First-principles data

At the DFT (PBE) level, BaCaHf2O6 (P4/mmm) (at 9 GPa) shows a relative volume variation of -4.971 %.
According to PBE+D3, cubic ordered In$_{0.75}$Ga$_{0.25}$P (P$\bar{4}$3m, No. 215) (-3% uniaxial deformation along [110]) has a calculated bandgap of 0.50 eV. Measurements on In0.75Ga0.25P (P63mc) find a band gap of 1.6 eV (nanostructure, 10 K, photoluminescence assigned to band-to-band emission).
According to DFT (PBEsol), diamond cubic Si (Fd$\bar{3}$m, No. 227) has a ρ$_{calc}$ of 2.324 g/cc, an average distance from each atom to its closest neighbor of 2.354 Å, an a of 5.435 Å and a min. NN distance for Si of 2.354 Å. When it is measured, the density is 2.33 g/cm³ (diamond type) and a = 5.431 Å (crystalline).
At the optB88-vdW level, hexagonal ordered W$_{0.5}$Mo$_{0.5}$Te$_2$ (P$\bar{6}$m2, No. 187) shows an average volume per atom of 27.0 Å3/atom.
At the DFT (PBEsol) level, cubic YAl$_2$ (Fd$\bar{3}$m, No. 227) shows an average volume per atom of 19.8 Å3/atom.
According to DFT (PBEsol), Pb2TiSnO6 (Pmm2) has a harmonic mean of the directional hole effective masses of 0.602 m_e.
According to HSE06 hybrid DFT, trigonal In$_2$AlP$_2$As (P3m1, No. 156) has a calculated smallest direct gap of 1.389 eV.
According to r2SCAN meta-GGA, orthorhombic Zn$_2$NiH$_4$ (Cmmm, No. 65) has an electronic density of states near the Fermi level (within about 0.4 eV) of 0.100 states/eV per atom.
According to DFT (PBEsol), rhombohedral Ru$_4$CSi$_3$ (R3, No. 146) has a formation energy of -0.27 eV per atom.
At the DFT (PBE) level, orthorhombic ordered Sn$_{0.25}$Ge$_{0.25}$Si$_{0.5}$O$_2$ (Cmmm, No. 65) shows a formation energy of -2.00 eV per atom.
At the rSCAN level, Sn5Pb7Si4 (P3m1) shows a formation energy of 0.32 eV per atom.
At the PBE+D3(BJ) level, monoclinic PtSn$_2$Nb$_2$S$_{10}$ (Cm, No. 8) (+4.5% [001]/[010] shear strain) (remark: doubtful: the cells may differ in a second way, such as a distortion that only some of them made, so their differences needn't come from the stated change) shows an average distance from each atom to its closest neighbor of 2.407 Å and a largest S–ligand distance in the first coordination shell of 2.748 Å.